First-principles data

[DFT-HSE06] strontium platinum copper phosphide (Sr2PtCuP2) [Amm2, #38] (remark: doubtful): DOS near EF (about ±0.4 eV) = 0.195 states/eV per atom
[SCAN+rVV10] Zr4S3Se2Te3 [P3m1, #156], on the lattice of Mo4S3Se2Te3: DOS near EF (about ±0.4 eV) = 0.559 states/eV per atom
[DFT-PBEsol] hafnium tantalum niobium carbide (Hf3Ta2NbC6) [P-3m1, #164], on the lattice of Ti3Ta2NbC6: DOS near EF (about ±0.4 eV) = 0.253 states/eV per atom
[r2SCAN+SOC] platinum indium fluoride (Pt2InF8) [C2/m, #12], +3% biaxial strain in the (010) plane: DOS near EF (about ±0.4 eV) = 0.218 states/eV per atom
[r2SCAN+SOC] SrRu2GeAs [I4mm, #107]: DOS near EF (about ±0.4 eV) = 0.464 states/eV per atom
[DFT-PBEsol] magnesium iron oxide (MgFe2O3) [C2/m, #12], at 3 GPa (remark: not the ground state): DOS near EF (about ±0.4 eV) = 0.574 states/eV per atom, ω_max(Γ) of the simulation cell = 499.3 cm⁻¹, highest spin magnetic moment among all atomic sites = 3.297 μ_B
[DFT-HSE06] Sc-Zr compound Sc3Zr [I4/mmm, #139]: DOS near EF (about ±0.4 eV) = 1.237 states/eV per atom
[DFT-PBEsol] In3AlN2SbP [Cm, #8]: DOS near EF (about ±0.4 eV) = 0.120 states/eV per atom, ω_max(Γ) of the simulation cell = 648.0 cm⁻¹
[optB88-vdW] hafnium aluminum boride (Hf3Al4B2) [R32, #155]: DOS near EF (about ±0.4 eV) = 0.152 states/eV per atom, Hill shear modulus = 75.20 GPa, Hill-averaged Young's modulus = 189.1 GPa, ω_max(Γ) of the simulation cell = 599.2 cm⁻¹, VRH Poisson's ratio = 0.257, polycrystalline longitudinal sound velocity = 5.358 km/s
[DFT-HSE06] NiTeO [P4/nmm, #129] (remark: doubtful: it relaxed to a cell whose proportions differ from the given one's by over 8%): DOS near EF (about ±0.4 eV) = 0.093 states/eV per atom
[vdW-DF2] tetracobalt nitride [Pm-3m, #221]: DOS near EF (about ±0.4 eV) = 1.360 states/eV per atom, DOS spin polarization near EF = -73.12 %, highest spin magnetic moment among all atomic sites = 1.914 μ_B; vs observed: Co4N (Pm-3m): ordered moment = 1.48 μB (film, for Co, 300 K, XMCD)
[DFT-PBEsol] Ti-Ta-W compound TiTa2W [C2, #5]: DOS near EF (about ±0.4 eV) = 1.118 states/eV per atom, ω_max(Γ) of the simulation cell = 252.7 cm⁻¹, enthalpy of mixing ΔH_mix from the Immm end members TiW3 and TiTa3 = -33.21 meV/atom
[SCAN] LaSn3P4 [Pm-3m] (remark: doubtful): DOS near EF (about ±0.4 eV) = 0.330 states/eV per atom
[PBEsol+SOC] Mn-Ru-Ga compound MnRu2Ga [R-3m, #166]: DOS near EF (about ±0.4 eV) = 0.474 states/eV per atom, highest spin magnetic moment among all atomic sites = 2.506 μ_B, maximum absolute site-resolved orbital moment m_orb = 0.026 μ_B
[r2SCAN+D3(BJ)-ATM] La2Sc3P4As [Imm2, #44]: DOS near EF (about ±0.4 eV) = 0.119 states/eV per atom, enthalpy of mixing ΔH_mix from the Immm end members La5P4As and Sc5P4As = 137.1 meV/atom
[DFT-HSE06] Sc-Ti-Ru-Al compound Sc3Ti3Ru2Al4 [I4/mmm, #139], +6.75% shear strain between [100] and [001]: DOS near EF (about ±0.4 eV) = 0.522 states/eV per atom, E_strain = 21.36 meV/atom, shear stress τ = 6.276 GPa
[MS0] Ti-Rh-Ag-Al compound TiRhAg2Al8 [P422, #89], on the lattice of TiRhCu2Al8: DOS near EF (about ±0.4 eV) = 0.446 states/eV per atom
[DFT-HSE06] Ga2SbTe4 [I4/m, #87]: DOS near EF (about ±0.4 eV) = 0.456 states/eV per atom
[DFT-PBEsol] Ni-Ga-Al-In compound Ni6Ga4AlIn [I4/mmm, #139]: DOS near EF (about ±0.4 eV) = 0.439 states/eV per atom
[DFT-r2SCAN] ytterbium silver ruthenium silicide (YbAgRuSi2) [F222, #22] (remark: doubtful): DOS near EF (about ±0.4 eV) = 2.237 states/eV per atom, ω_max(Γ) of the simulation cell = 417.8 cm⁻¹
[DFT (LDA)] hafnium ruthenium titanium oxide (HfRu2TiO8) [Cmmm, #65]: DOS near EF (about ±0.4 eV) = 0.558 states/eV per atom
[DFT-r2SCAN] tantalum iron cobalt silicide (TaFeCoSi) [F-43m, #216]: DOS near EF (about ±0.4 eV) = 0.237 states/eV per atom, DOS spin polarization near EF = 85.38 %, ω_max(Γ) of the simulation cell = 325.8 cm⁻¹, highest spin magnetic moment among all atomic sites = 1.207 μ_B
[HSEsol+SOC] La-Fe-Ru-Bi compound La6FeRuBi2 [R3m, #160]: DOS near EF (about ±0.4 eV) = 0.642 states/eV per atom
[TM] Au-Ag-Zn compound Au2AgZn [P4/mmm, #123]: DOS near EF (about ±0.4 eV) = 0.280 states/eV per atom
[DFT (LDA)] Hf3Sc5In [Imm2]: DOS near EF (about ±0.4 eV) = 1.456 states/eV per atom
[DFT-r2SCAN] In3Al3N2As4 [P3m1, #156]: DOS near EF (about ±0.4 eV) = 0.054 states/eV per atom
[HSE12+SOC] TiZn2Ge [C2/m]: DOS near EF (about ±0.4 eV) = 0.231 states/eV per atom
[SCAN] Ba2ScAsS6 [Fm-3m, #225]: DOS near EF (about ±0.4 eV) = 0.569 states/eV per atom
[r2SCAN+SOC] lanthanum rhodium lead silicide (La4Rh4PbSi3) [I4mm, #107], on the lattice of Y4Rh4PbSi3: DOS near EF (about ±0.4 eV) = 0.759 states/eV per atom
[r2SCAN+SOC] Ge11C [P3m1, #156]: DOS near EF (about ±0.4 eV) = 0.085 states/eV per atom
[vdW-DF-C09] Ge6MoWCo4 [I4/mmm, #139]: DOS near EF (about ±0.4 eV) = 0.852 states/eV per atom
[DFT-r2SCAN] Co-Ru-Pd-Al compound CoRuPd4Al6 [I4/mmm, #139]: DOS near EF (about ±0.4 eV) = 0.301 states/eV per atom, ω_max(Γ) of the simulation cell = 373.7 cm⁻¹